Calculated properties

| Crystal | Symmetry | Case | measured | Method | Remark | Volume [Å³ per atom] |
|---|---|---|---|---|---|---|
| CrFeNi2 | Pmmm | - | - | MEAM (force field) | - | 11.4 |
| BVO4 | Cmmm | - | - | rev-vdW-DF2 | - | 8.3 |
| Pb2SnI6 | P-3m1, no. 164 | +3% biaxial strain in the (0001) plane | - | rVV10 | - | 43.3 |
| Fe2Co2BC | Pm, no. 6 | - | - | PET-OMat-S (machine-learned potential) | - | 9.6 |
| ordered Mg0.5Zn0.5O | C2/m, no. 12 | at 7.5 GPa | - | r2SCAN+D3(BJ)-ATM | - | 9.1 |
| TiNbAlC | P-3m1, no. 164 | +1.2% uniaxial strain along [1-100] | - | GGA-PBE | - | 14.5 |
| W3TlO9 | P6mm, no. 183 | -3.6% biaxial strain in the (10-10) plane | - | GGA-PBE | - | 13.5 |
| Pt6GeSi2 | P-62m, no. 189 | - | - | PET-OMAD-S (machine-learned potential) | - | 14.6 |
| ordered MgS0.5Se0.5 | P3m1, no. 156 | -1% uniaxial strain along [0001] | - | GGA-PBEsol | - | 24.2 |
| ordered Bi2S1.5Te1.5 | C2/m, no. 12 | at 3 GPa | - | r2SCAN+D3(BJ) | - | 28.9 |
| LiAgTe | P4/nmm, no. 129 | - | - | PBE+SOC | - | 21.3 |
| Hf2TiVN4 | P4mm | -1.2% uniaxial strain along [100] | - | GGA-PBEsol | - | 10.2 |
| bct Sn | I4/mmm, no. 139 | - | volume = 29.51 Å³/atom (diffraction) | r²SCAN | - | 27.3 |
| MnGeO4 | Cmmm | - | - | PET-OMat-S (machine-learned potential) | not the ground state | 9.7 |
| CsO | Immm | +2% biaxial strain in the (100) plane | unstrained CsO (Immm): volume = 26.11 Å³/atom (diffraction) | PET-MAD-S 1.6 (machine-learned potential) | - | 26.8 |
| rock-salt CaS | Fm-3m | at 0.5 GPa | CaS (Fm-3m) at ambient pressure: volume = 23.03 Å³/atom (diffraction) | GGA-PBEsol | - | 22.1 |